Formula, Symmetry, Method, Result, lab value
CsNaPtC2, "P3m1, no. 156", r²SCAN, net magnetic moment 0.00 μB per atom, -
Na2Nb3B12, R-3m, PBE, net magnetic moment 0.00 μB per atom, -
PdRhSe4, "P2/m, no. 10", r²SCAN, formation energy -0.40 eV per atom, -
Na3CaZnFe3O8, "P-4, no. 81", r²SCAN, density 3.62 g/cm³; energy above competing phases 52 meV/atom; cohesive energy 4.62 eV/atom, -
potassium tetrafluoroargentate, "I4/mcm, no. 140", HSE06, calculated least direct gap 3.98 eV, -
VZn2, P6/mmm, PBE, volume 14.5 Å³ per atom, -
AgTaKr2Cl6, "Fm-3m, no. 225", r²SCAN, volume 27.7 Å³ per atom, -
BaCdBiAs, I4/mmm, r²SCAN, volume 30.8 Å³ per atom, -
BiTeF, "P6_3mc, no. 186", r²SCAN+D4, calculated least direct gap 1.68 eV, -
delta-Ni2Al3, P-3m1, PBE, volume 13.9 Å³ per atom, -
LiBO2, Pmc21, r²SCAN, calculated band gap 7.15 eV, LiBO2 (P21/c): optical gap = 7.56 eV (vacuum-UV transmission cutoff)
RbGaSnTe4, "I222, no. 23", an optimally tuned hybrid with spin-orbit coupling, calculated band gap 1.40 eV, -
TlOs(PO4)2, "P-3, no. 147", r²SCAN, net magnetic moment 0.00 μB per atom, -
Na2RuSbO6, "R-3, no. 148", r²SCAN, calculated band gap 1.08 eV, -
SrZnOSe, "P6_3mc, no. 186", "r²SCAN+rVV10, from the elastic constants", longitudinal sound speed of a polycrystal 4.62 km/s; shear sound speed of a polycrystal 2.51 km/s; Debye temperature from the elastic constants 305 K, -
ThTiF8, "Pm, no. 6", r²SCAN+rVV10, net magnetic moment 0.00 μB per atom, -
Cs2SnGeCl6, Fm-3m, r²SCAN+rVV10, density 3.59 g/cm³; energy above competing phases 54 meV/atom; cohesive energy 3.34 eV/atom, -
Y2H5Cl, "R3m, no. 160", r²SCAN+D4, net magnetic moment 0.00 μB per atom, -
Y2HgTe4, "Pm, no. 6", r²SCAN, density 5.85 g/cm³; energy above competing phases 85 meV/atom; cohesive energy 3.73 eV/atom, -
Nb3S5, "P1, no. 1", PBE, volume 18.5 Å³ per atom, -
TlC19F5, "P3, no. 143", r²SCAN+rVV10, formation energy -0.53 eV per atom, -
Pr2MgIrO6, P21/c, r²SCAN, density 8.02 g/cm³; energy above competing phases -15 meV/atom, -
CsAuCl2, "I4/mcm, no. 140", r²SCAN, electronic permittivity by r2SCAN 2.98, -
Sr4CoO5, Pmmm, r²SCAN, formation energy -2.59 eV per atom, -
BaAuSb, "P6_3/mmc, no. 194", r²SCAN with spin-orbit coupling, band gap by r2SCAN with spin-orbit coupling 0.00 eV, -
Bi2CoMnO6, "P2_1/c, no. 14", r²SCAN+U, volume 11.8 Å³ per atom, -
LiZrAsS, "R3m, no. 160", HSE06, calculated band gap 0.49 eV, -
Ac2CrMoO6, "P2_1/c, no. 14", r²SCAN+U, density 8.80 g/cm³; energy above competing phases 10 meV/atom, -
Ti3Sb, "Pm-3n, no. 223", PBE, formation energy -0.38 eV per atom, -
Cu2MgS2, "P-3m1, no. 164", r²SCAN, calculated band gap 1.38 eV, -
Gd4Fe9Co5, "R-3m, no. 166", PBE, volume 15.1 Å³ per atom, -
CsInSnS4, "P-1, no. 2", PBE, net magnetic moment 0.00 μB per atom, -